DFT results

Within N12-SX, BaCuAlSi2 [I-4m2] (+1.6% uniaxial strain along [001], other dimensions held) is found to have a DOS within ~0.2 eV of EF of 0.150 states/eV per atom.
Within r²SCAN, CaSc2Au3 [P4/mmm] is found to have a bulk resistivity × MFP, c direction of 21.95 10⁻¹⁶ Ω m².
Within r²SCAN, tetragonal barium metatitanate ((110) biaxial strain, ε = -1.6%) (remark: without LO-TO splitting) is found to have an ω_max(Γ) of 533 1/cm. In the lab, unstrained BaTiO3 (P4mm) shows a highest zone-centre phonon of 515 cm⁻¹ (single crystal, Raman).
1T-vanadium(IV) sulfide [P-3m1] (uniaxial strain ∥ [11-20]: -1.2%) was studied in r²SCAN, where its magnetic moment equals 0.32 μB per atom.
half-Heusler LiAlSn [F-43m] was studied in AM05, where its cell volume per atom equals 22.0 Å³ per atom.
TiTaNi2Al4 [Pmm2] (uniaxial strain ∥ [001]: -2%) was studied in EAM (force field) (remark: doubtful: it relaxed to a cell whose proportions differ from the given one's by over 8%), where its strain energy per atom equals 1.152 meV atom⁻¹ and its longitudinal stress in uniaxial tension (+) or compression (−) equals -1.234 GPa.
K2ThPbSeS3 [Pm] was studied in GGA-PBEsol, where its frequency of the lowest Γ-point optical mode (negative values denote imaginary frequencies) equals 45.90 1/cm, its average ε∞ equals 5.803 and its directionally averaged long-wavelength refractive index equals 2.409.
SrLaRu [Cmcm] was studied in GGA-PBEsol, where its Debye temperature (elastic) equals 154.7 K.
Within r²SCAN, K2Zn2STe2 [C2/m] is found to have a cell volume per atom of 29.8 Å³ per atom.
BeZn2CdTe4 [P-42m] was studied in r²SCAN, where its electron band mass equals 0.16 m₀.
CdIn2TeSSe2 [P1] was studied in HSE, where its calculated band gap equals 1.76 eV.
ordered GaP0.4Sb0.6 [Imm2] was studied in r²SCAN+D4, where its cell volume per atom equals 24.7 Å³ per atom.
Ru3RhAl4 [Cmmm] was studied in HISS, where its calculated band gap equals 0.00 eV.
Within SOGGA, In3GaPSb3 [Pm] (+3% shear, axes [001] and [010]) (remark: without LO-TO splitting) is found to have an ω_max(Γ) of 289 1/cm.
Within LDA, RhPt3 [Pmmm] is found to have a DOS within ~0.2 eV of EF of 1.889 states/eV per atom and an avg. Fermi velocity vF of 3.132 10⁵ m/s.
1T-hafnium(IV) selenide was studied in HSE06+D3(BJ), where its calculated band gap equals 0.77 eV. In the lab, it shows a band gap of 1.1 eV.
Within SevenNet-0 (machine-learned potential), Ca5Te3SSe [Cm] is found to have a frequency of the lowest Γ-point optical mode (negative values denote imaginary frequencies) of 54.04 1/cm.
Within PET-OMat-S (machine-learned potential), Ag2CdGeSe3Te [Cm] ((010) biaxial strain, ε = +1.6%) is found to have a strain energy per atom of 3.018 meV atom⁻¹ and a mean in-plane stress (negative in compression) of 1.040 GPa.
Within r²SCAN, Ba2Rh [Fm-3m] (with the lattice vectors of Sr2Rh) (remark: without LO-TO splitting) is found to have an ω_max(Γ) of 90 1/cm.
A15 Zr3Sn [Pm-3n] was studied in GGA-PBEsol, where its cell volume per atom equals 21.5 Å³ per atom. In the lab, Zr3Sn (Pm-3n) shows a volume of 22.31 Å³/atom (diffraction).
Pb4CdSe2Te3 [R3m] was studied in LDA (remark: doubtful: it includes the strain energy of another functional's geometry), where its E_form equals -0.40 eV per atom.
Within GGA-PBEsol, BeHg3S4 [P-43m] is found to have a K0 of 68 GPa.
Within PET-OMat-S (machine-learned potential), NbIr [P2/m] (remark: without LO-TO splitting) is found to have an ω_max(Γ) of 191 1/cm.
Within GGA-PBEsol, CoIr7 [Fm-3m] (remark: without LO-TO splitting) is found to have an ω_max(Γ) of 215 1/cm.